Relaxed structures from a DFT study of C on O's site in ZnO (P63mc); C relaxed off the site, like an interstitial beside a vacancy

They can include metastable forms, forms that only their symmetry keeps from distorting, and reference structures, such as a clean host or a free molecule. Many lattices were held, and may come from another functional.

A supercell with the defect (1 C, 35 O and 36 Zn atoms, charge +3, net moment 1 μB), relaxed in r2SCAN:
72
Lattice="9.7223 0 0 4.8612 8.4198 0 0 0 10.4402" pbc="T T T"
Zn 6.505 1.882 0.028
Zn 4.875 4.666 0.019
Zn 11.365 4.677 0.041
Zn 9.757 7.465 0.012
Zn 12.97 7.45 0.02
Zn 8.128 4.63 0.055
Zn 1.839 0.746 1.7
O 6.54 7.289 1.85
O 3.359 1.893 1.854
O 6.51 1.865 2.007
O 8.187 4.56 2.035
O 11.32 4.599 2.019
O 4.87 4.662 1.99
O 9.751 7.459 1.988
O 12.994 7.473 2.004
Zn 4.865 0.9 2.595
Zn 3.263 3.719 2.588
Zn 6.485 3.744 2.618
Zn 4.893 6.524 2.597
Zn 8.167 6.465 2.589
Zn 11.349 6.48 2.598
Zn 7.839 0.757 2.778
Zn 9.756 3.708 2.78
C 10.499 1.678 3.131
O 1.16 1.313 4.236
O 4.822 0.952 4.573
O 3.19 3.768 4.57
O 6.439 3.785 4.591
O 4.835 6.612 4.573
O 8.084 6.62 4.562
O 11.347 6.583 4.565
O 8.058 0.988 4.675
O 9.658 3.841 4.743
Zn 6.408 1.939 5.247
Zn 4.818 4.722 5.189
Zn 8.012 4.763 5.249
Zn 9.737 7.494 5.21
Zn 3.469 2.052 5.333
Zn 11.334 4.747 5.257
Zn 6.462 7.252 5.317
Zn 12.933 7.497 5.261
Zn 9.368 2.12 5.558
O 3.226 1.875 7.23
O 6.462 1.901 7.205
O 4.851 4.68 7.157
O 8.061 4.684 7.212
O 11.335 4.7 7.214
O 6.474 7.494 7.223
O 9.727 7.482 7.175
O 12.94 7.489 7.212
O 9.704 1.876 7.436
Zn 1.657 0.91 7.843
Zn 4.883 0.903 7.821
Zn 3.23 3.8 7.826
Zn 4.809 6.525 7.814
Zn 8.141 6.543 7.827
Zn 7.983 0.886 7.877
Zn 6.447 3.764 7.868
Zn 9.706 3.873 7.869
Zn 11.327 6.556 7.871
O 4.944 0.894 9.781
O 6.498 3.74 9.841
O 3.248 3.785 9.784
O 4.824 6.512 9.772
O 8.192 6.473 9.788
O 11.364 6.526 9.839
O 8.105 0.904 9.865
O 9.757 3.734 9.851
O 1.688 0.875 9.984
Zn 9.739 1.851 9.958
Zn 3.425 1.952 10.288
Zn 6.512 7.247 10.279

A supercell with the defect (1 C, 95 O and 96 Zn atoms, charge +3, net moment 1 μB), relaxed in r2SCAN:
192
Lattice="12.9631 0 0 6.4815 11.2264 0 0 0 15.6603" pbc="T T T"
Zn 11.361 4.648 0.023
Zn 14.599 4.678 0.014
Zn 1.839 0.778 1.663
O 3.374 1.903 1.846
O 8.145 10.126 1.844
O 6.498 1.88 1.964
O 9.731 1.882 1.985
O 11.4 4.595 2.015
O 14.561 4.615 2.004
O 4.866 4.676 1.972
O 8.116 4.669 1.983
O 9.752 7.425 1.971
O 6.484 7.474 1.974
O 12.979 7.457 1.98
O 16.202 7.455 1.97
O 11.363 10.276 1.965
O 14.609 10.285 1.982
O 17.852 10.292 1.985
Zn 4.91 0.91 2.582
Zn 8.071 0.925 2.591
Zn 3.265 3.735 2.585
Zn 6.487 3.747 2.596
Zn 9.72 3.756 2.638
Zn 4.866 6.541 2.594
Zn 8.106 6.541 2.597
Zn 11.373 6.508 2.599
Zn 14.591 6.521 2.609
Zn 6.506 9.331 2.59
Zn 9.782 9.288 2.575
Zn 12.986 9.329 2.595
Zn 16.195 9.298 2.602
Zn 11.029 0.754 2.774
Zn 12.978 3.769 2.762
C 13.707 1.718 3.064
O 1.116 1.34 4.165
O 4.838 0.939 4.565
O 8.081 0.938 4.57
O 3.199 3.767 4.572
O 6.447 3.75 4.58
O 9.693 3.768 4.616
O 4.838 6.576 4.573
O 8.082 6.588 4.581
O 11.328 6.6 4.574
O 14.58 6.558 4.586
O 6.453 9.401 4.572
O 9.719 9.393 4.556
O 12.959 9.371 4.574
O 16.217 9.384 4.578
O 11.261 0.969 4.663
O 12.886 3.871 4.722
Zn 6.492 1.885 5.214
Zn 4.854 4.729 5.21
Zn 8.056 4.713 5.213
Zn 6.445 7.484 5.211
Zn 9.716 7.491 5.213
Zn 12.965 7.503 5.215
Zn 16.186 7.511 5.218
Zn 11.357 10.293 5.228
Zn 14.579 10.291 5.214
Zn 9.602 1.924 5.294
Zn 14.575 4.73 5.296
Zn 11.236 4.795 5.299
Zn 8.094 9.994 5.331
Zn 17.801 10.295 5.3
Zn 3.519 2.062 5.351
Zn 12.567 2.137 5.492
O 3.207 1.876 7.221
O 6.452 1.877 7.185
O 9.707 1.886 7.248
O 4.833 4.68 7.183
O 8.078 4.695 7.186
O 6.469 7.518 7.184
O 9.702 7.519 7.185
O 12.95 7.493 7.188
O 16.194 7.498 7.188
O 8.085 10.333 7.209
O 11.327 10.305 7.196
O 14.575 10.305 7.186
O 12.921 1.899 7.335
O 11.315 4.698 7.259
O 14.567 4.682 7.256
O 17.817 10.319 7.252
Zn 8.068 0.935 7.846
Zn 6.464 3.754 7.821
Zn 4.849 6.561 7.819
Zn 8.086 6.563 7.82
Zn 11.326 6.591 7.847
Zn 14.573 6.581 7.841
Zn 12.961 9.361 7.821
Zn 16.177 9.358 7.842
Zn 4.861 0.93 7.866
Zn 1.594 0.959 7.905
Zn 3.23 3.774 7.888
Zn 9.68 3.769 7.866
Zn 12.938 3.81 7.946
Zn 6.458 9.36 7.882
Zn 9.727 9.369 7.864
Zn 11.284 0.934 7.956
O 4.855 0.941 9.828
O 8.098 0.932 9.812
O 3.243 3.738 9.848
O 6.481 3.746 9.792
O 9.709 3.749 9.832
O 4.857 6.553 9.791
O 8.1 6.55 9.791
O 11.344 6.558 9.814
O 14.581 6.559 9.81
O 6.489 9.36 9.843
O 9.715 9.36 9.826
O 12.969 9.353 9.794
O 16.197 9.354 9.81
O 1.613 0.941 9.882
O 11.346 0.946 9.917
O 12.957 3.735 9.91
Zn 6.489 1.886 10.432
Zn 4.878 4.691 10.432
Zn 8.087 4.689 10.446
Zn 14.593 4.705 10.446
Zn 6.481 7.467 10.428
Zn 9.715 7.474 10.434
Zn 12.964 7.491 10.447
Zn 16.205 7.484 10.44
Zn 11.359 10.282 10.421
Zn 14.579 10.289 10.444
Zn 17.808 10.269 10.448
Zn 3.253 1.877 10.477
Zn 9.69 1.889 10.461
Zn 12.965 1.874 10.544
Zn 11.314 4.698 10.454
Zn 8.106 10.281 10.478
O 6.509 1.878 12.407
O 9.712 1.879 12.44
O 4.886 4.677 12.406
O 8.107 4.671 12.422
O 11.331 4.671 12.433
O 14.598 4.688 12.421
O 9.731 7.446 12.409
O 6.492 7.455 12.403
O 12.968 7.47 12.424
O 16.211 7.471 12.418
O 11.372 10.27 12.395
O 14.593 10.285 12.422
O 17.815 10.259 12.424
O 3.27 1.866 12.477
O 8.121 10.257 12.478
O 12.994 1.842 12.599
Zn 1.703 0.881 13.029
Zn 4.926 0.903 12.996
Zn 11.275 0.884 12.997
Zn 6.493 3.74 13.046
Zn 3.262 3.779 13.008
Zn 12.97 3.812 13.003
Zn 4.867 6.541 13.038
Zn 8.107 6.534 13.048
Zn 6.459 9.309 13.003
Zn 9.784 9.304 12.999
Zn 12.985 9.336 13.046
Zn 8.101 0.92 13.051
Zn 9.713 3.747 13.065
Zn 11.353 6.541 13.057
Zn 14.592 6.557 13.057
Zn 16.19 9.328 13.055
O 4.951 0.885 14.98
O 8.139 0.917 15.035
O 11.339 0.898 15.035
O 6.495 3.733 15.03
O 12.991 3.734 15.034
O 3.255 3.794 14.994
O 4.865 6.543 15.018
O 8.115 6.538 15.031
O 11.381 6.498 15.041
O 14.594 6.526 15.038
O 6.44 9.305 14.99
O 9.814 9.281 14.982
O 12.999 9.326 15.026
O 16.212 9.336 15.038
Zn 12.977 1.843 15.098
O 9.744 3.733 15.051
O 1.693 0.878 15.215
Zn 3.45 1.959 15.486
Zn 8.132 10.043 15.48
Zn 6.536 1.868 15.642
Zn 16.21 7.465 15.644
Zn 11.39 10.259 15.641
Zn 17.821 10.254 15.649
Zn 9.731 1.872 15.651
Zn 4.895 4.693 15.65
Zn 8.114 4.668 15.657
Zn 6.483 7.437 15.653
Zn 9.762 7.417 15.65
Zn 12.982 7.466 15.656
Zn 14.598 10.274 15.654

A supercell with the defect (1 C, 35 O and 36 Zn atoms, charge +3, net moment 1 μB), relaxed in HSE06 with r2SCAN's correction to the forces for the k-mesh:
72
Lattice="9.7644 0 0 4.8822 8.4562 0 0 0 10.4873" pbc="T T T"
Zn 6.533 1.886 0.025
Zn 4.896 4.684 0.021
Zn 8.16 4.651 0.047
Zn 11.413 4.697 0.034
Zn 9.795 7.497 0.012
Zn 13.025 7.485 0.018
Zn 1.862 0.75 1.698
O 3.374 1.907 1.861
O 6.56 7.332 1.861
O 6.535 1.872 2.015
O 8.208 4.595 2.038
O 11.376 4.631 2.024
O 4.891 4.685 2.002
O 9.786 7.495 2
O 13.046 7.509 2.013
Zn 4.879 0.91 2.606
Zn 3.275 3.74 2.599
Zn 6.51 3.759 2.631
Zn 8.19 6.505 2.6
Zn 11.395 6.516 2.611
Zn 4.908 6.556 2.608
Zn 7.844 0.75 2.799
Zn 9.794 3.787 2.799
C 10.553 1.691 3.146
O 1.16 1.318 4.236
O 4.848 0.954 4.597
O 3.212 3.78 4.595
O 6.474 3.792 4.615
O 4.858 6.63 4.597
O 8.117 6.638 4.587
O 11.395 6.608 4.589
O 8.092 0.982 4.696
O 9.707 3.854 4.768
Zn 4.847 4.734 5.215
Zn 9.775 7.523 5.236
Zn 6.442 1.938 5.273
Zn 8.053 4.774 5.275
Zn 11.391 4.764 5.286
Zn 12.99 7.517 5.29
Zn 3.508 2.068 5.368
Zn 6.49 7.252 5.353
Zn 9.405 2.125 5.569
O 6.493 1.903 7.239
O 4.877 4.699 7.192
O 8.1 4.704 7.245
O 11.39 4.72 7.249
O 9.769 7.513 7.21
O 13.001 7.516 7.247
O 3.244 1.881 7.264
O 6.503 7.525 7.258
O 9.749 1.883 7.453
Zn 1.667 0.914 7.871
Zn 4.908 0.904 7.861
Zn 8.024 0.886 7.905
Zn 3.249 3.816 7.866
Zn 6.481 3.775 7.903
Zn 9.754 3.888 7.895
Zn 4.832 6.55 7.859
Zn 8.179 6.569 7.866
Zn 11.378 6.584 7.908
O 4.958 0.9 9.828
O 3.264 3.799 9.829
O 4.846 6.54 9.822
O 8.216 6.508 9.834
O 8.14 0.91 9.9
O 6.524 3.752 9.885
O 9.796 3.754 9.886
O 11.41 6.558 9.884
O 1.683 0.887 10.03
Zn 9.773 1.867 9.984
Zn 3.434 1.96 10.338
Zn 6.534 7.285 10.335

A supercell with the defect (1 C, 35 O and 36 Zn atoms, charge +3, net moment 1 μB), relaxed in PBEsol with r2SCAN's correction to the forces for the k-mesh:
72
Lattice="9.708 0 0 4.854 8.4074 0 0 0 10.449" pbc="T T T"
Zn 6.498 1.881 0.028
Zn 4.87 4.658 0.021
Zn 11.349 4.671 0.045
Zn 12.953 7.442 0.025
Zn 9.745 7.453 0.016
Zn 8.114 4.623 0.055
Zn 1.822 0.754 1.706
O 3.356 1.89 1.856
O 6.531 7.282 1.854
O 6.504 1.865 2.004
O 8.171 4.557 2.032
O 11.298 4.594 2.02
O 4.86 4.655 1.99
O 9.739 7.448 1.988
O 12.976 7.468 2.007
Zn 4.863 0.899 2.596
Zn 3.253 3.714 2.59
Zn 6.474 3.74 2.622
Zn 4.885 6.517 2.599
Zn 8.157 6.456 2.591
Zn 11.335 6.473 2.605
Zn 7.844 0.771 2.783
Zn 9.731 3.68 2.765
C 10.459 1.695 3.102
O 1.118 1.329 4.213
O 4.82 0.947 4.573
O 3.183 3.762 4.571
O 6.428 3.779 4.593
O 4.823 6.601 4.573
O 8.074 6.61 4.562
O 11.33 6.572 4.57
O 8.046 0.985 4.682
O 9.642 3.837 4.734
Zn 4.809 4.715 5.196
Zn 9.722 7.482 5.218
Zn 6.402 1.934 5.254
Zn 11.313 4.738 5.262
Zn 8 4.755 5.253
Zn 6.451 7.212 5.335
Zn 12.912 7.485 5.272
Zn 3.492 2.062 5.353
Zn 9.349 2.126 5.565
O 3.225 1.871 7.241
O 6.454 1.896 7.212
O 4.844 4.672 7.163
O 8.05 4.674 7.215
O 11.317 4.69 7.217
O 6.465 7.479 7.235
O 9.714 7.468 7.18
O 12.923 7.475 7.22
O 9.691 1.873 7.435
Zn 4.878 0.899 7.833
Zn 3.224 3.794 7.837
Zn 4.803 6.514 7.83
Zn 8.131 6.53 7.836
Zn 1.655 0.908 7.852
Zn 7.976 0.885 7.885
Zn 6.437 3.757 7.875
Zn 9.691 3.863 7.878
Zn 11.311 6.543 7.881
O 4.94 0.891 9.79
O 6.489 3.734 9.845
O 3.244 3.779 9.792
O 4.819 6.503 9.785
O 8.184 6.463 9.795
O 11.351 6.517 9.846
O 8.095 0.904 9.872
O 9.743 3.73 9.859
O 1.691 0.872 9.984
Zn 9.73 1.848 9.976
Zn 3.421 1.946 10.299
Zn 6.507 7.237 10.295
